In2PdNi in P4/mmm, +6.75% shear strain between [001] and [100] / HSE06 / density of states within about 0.2 eV of the Fermi energy 0.313 states/eV per atom / average Fermi velocity 9.698 10⁵ m/s / strain energy 14.05 meV/atom / shear component of the stress tensor 4.229 GPa
Na<sub>2</sub>HfTeO<sub>6</sub> in R-3 / MS1 / formation energy per atom -2.2 eV per atom
TbSBr in Pmmn / r2SCAN+D3(BJ) (remark: not the ground state) / atomic volume 29 Å³ per atom
Pd<sub>2</sub>PtTeS<sub>4</sub>Se in P1 / r2SCAN+rVV10 (remark: doubtful: it includes the strain energy of another functional's geometry) / enthalpy of mixing ΔH<sub>mix</sub> from the R3 end members Pt<sub>3</sub>TeS<sub>4</sub>Se and Pd<sub>3</sub>TeS<sub>4</sub>Se 4.005 meV/atom
Mn4GaAl in Cmmm, -1.2% biaxial strain in the (001) plane / vdW-DF-C09 / density of states within about 0.2 eV of the Fermi energy 0.985 states/eV per atom
Sc<sub>5</sub>C<sub>3</sub>N in P6<sub>3</sub>mc, +1.5% shear strain between [0001] and [1-100] / r²SCAN / mean NN distance 2.136 Å / minimum first-shell distance around Sc 2.058 Å / d<sub>max</sub> from Sc to its first coordination shell 2.322 Å
In<sub>3</sub>PAsSb in Cm / r²SCAN / atomic volume 30 Å³ per atom
bismuth indium selenide (BiInSe<sub>3</sub>) in P2<sub>1</sub>/m / PET-OMat-S (machine-learned potential) / Debye temperature derived from elastic moduli 142.5 K
Cu<sub>2</sub>HgSnSe<sub>2</sub>Te<sub>2</sub> in C2 / HSE06 (remark: doubtful) / calculated band gap 0.4 eV
hafnium niobium carbide (HfNbC<sub>2</sub>) in R3m / PBEsol / density of states within about 0.2 eV of the Fermi energy 0.502 states/eV per atom / average Fermi velocity 3.080 10⁵ m/s / Hill shear modulus 135.7 GPa / E<sub>VRH</sub> 348.0 GPa / C<sub>11</sub> 473.3 GPa / C<sub>12</sub> 146.0 GPa
ordered Sc<sub>0.2</sub>Ga<sub>0.8</sub>N in I4/m / HSE06 / calculated E<sub>g</sub>^dir 3.246 eV
Ir5Tl in Cmmm / HSE06 / softest optical mode frequency at q = 0 (negative if unstable) 75.04 cm^-1
rock-salt InTe / PET-OMAD-S (machine-learned potential) / atomic volume 29 Å³ per atom [experiment: volume = 29.22 Å³/atom (diffraction)]
Ca<sub>2</sub>SiS<sub>4</sub> in Ama2 / PBEsol / formation energy per atom -1.6 eV per atom
Sc<sub>2</sub>GeC in R3m / r²SCAN (remark: without LO-TO splitting) / highest optical phonon frequency at Γ 556 cm^-1
TaPtCu4 in F-43m / PET-OMat-S (machine-learned potential) / atomic volume 13 Å³ per atom